{"compound": "α-SnSe", "space_group": "Pnma", "system": "+2.4% shear strain between [100] and [010]", "method": "DD-RSH-CAM", "computed smallest valence-to-conduction band gap at the same k-point [eV]": 1.222, "median ħω of optical transitions [eV]": 3.217, "experiment": "unstrained SnSe (orthorhombic layered Pmcn, Pnma): smallest direct gap 1.05 eV (300 K, polarised white-light reflection/transmission)"}
{"compound": "AgNiI₄", "space_group": "C2", "system": "+1.5% [010]/[100] shear strain", "method": "DFT (PBEsol)", "net spin moment [μB/atom]": 0.00}